Computed values

Compound; Symmetry; lab value; Theory; Result
monoclinic Sr2PdAg2; C2/m, #12; -; r2SCAN meta-GGA; "unscreened free-electron (Drude) plasma energy 3.49 eV; minimum Drude plasma frequency over polarization directions 3.08 eV; position of the lowest plasmon resonance 8.12 eV; plasmonic quality factor −ε_1/ε_2 at 633 nm 0.28; solar absorptance α_s (opaque) 43 %; daylight transmittance of a 10 nm film 39 %"
BaGa4Al3; P4/mmm; -; r2SCAN meta-GGA; "Ga quadrupolar coupling magnitude 20.3 MHz; maximum gallium nuclear quadrupole resonance (NQR) frequency 10.1 MHz"
trigonal Cs2CeNdS4; P-3m1, #164; -; r²SCAN+rVV10; "main component V_zz of the EFG tensor at Cs -15.3 ×10²¹ V/m²; asymmetry parameter η of the Cs EFG tensor 0.00; Cs quadrupolar coupling magnitude 1.27 MHz; maximum cesium nuclear quadrupole resonance (NQR) frequency 0.271 MHz"
triclinic NaHg2GaCl4; P1, #1; -; r²SCAN+rVV10; conduction-band effective mass 0.47 m_e
monoclinic BaAg2ZnF6; P21/c, #14; -; r2SCAN meta-GGA; "F 2p electron count per atom (filled states) 5.8; mean energy of the filled fluorine 2p states measured from the valence band edge -3.47 eV"
α-NdB3O6; -; -; r2SCAN meta-GGA; conduction-band effective mass 2.50 m_e
orthorhombic BaCaAuZn; Amm2, #38; -; r2SCAN meta-GGA; "distance between the nearest gold and zinc atoms 2.65 angstrom; distance between the nearest calcium and zinc atoms 3.12 angstrom; distance between the nearest barium and gold atoms 3.40 angstrom"
monoclinic AgSnTe3; C2/m, #12; -; r²SCAN+rVV10; "DOS-weighted average of E − E_F over occupied Te 5s states -11.41 eV; Te 5p electron count per atom (filled states) 4.2; DOS-weighted average of E − E_F over occupied Te 5p states -2.93 eV"
Sc2Mn3Si; C2; -; r2SCAN meta-GGA; "Sc 3d electron count per atom (filled states) 1.9; DOS-weighted average of E − E_F over occupied Sc 3d states -1.59 eV; Mn 3d electron count per atom (filled states) 5.6; DOS-weighted average of E − E_F over occupied Mn 3d states -2.92 eV; Si 3p electron count per atom (filled states) 3.4; DOS-weighted average of E − E_F over occupied Si 3p states -3.51 eV"
orthorhombic Sc6NiRh5; Immm, #71; -; r2SCAN meta-GGA; "unscreened free-electron (Drude) plasma energy 4.43 eV; minimum Drude plasma frequency over polarization directions 3.73 eV; position of the lowest plasmon resonance 11.14 eV; plasmonic quality factor −ε_1/ε_2 at 633 nm 0.57; solar absorptance α_s (opaque) 41 %; daylight transmittance of a 10 nm film 48 %"
CsCoTiSe3; P21/m; -; r²SCAN+rVV10; "energy above the ground-state hull 9 meV atom⁻¹; crystal binding energy relative to isolated atoms 4.26 eV per atom; calculated density 5.22 g/cc"
B20 FeGe; -; bulk modulus = 135 GPa (cubic B20, 230 K, high-pressure synchrotron powder diffraction); r2SCAN meta-GGA; "G-modulus 66.1 GPa; elastic modulus 164 GPa; transverse contraction ratio 0.24; calculated density 8.10 g/cc; bulk modulus under hydrostatic loading 106 GPa; elastic anisotropy index Aᵁ 0.03"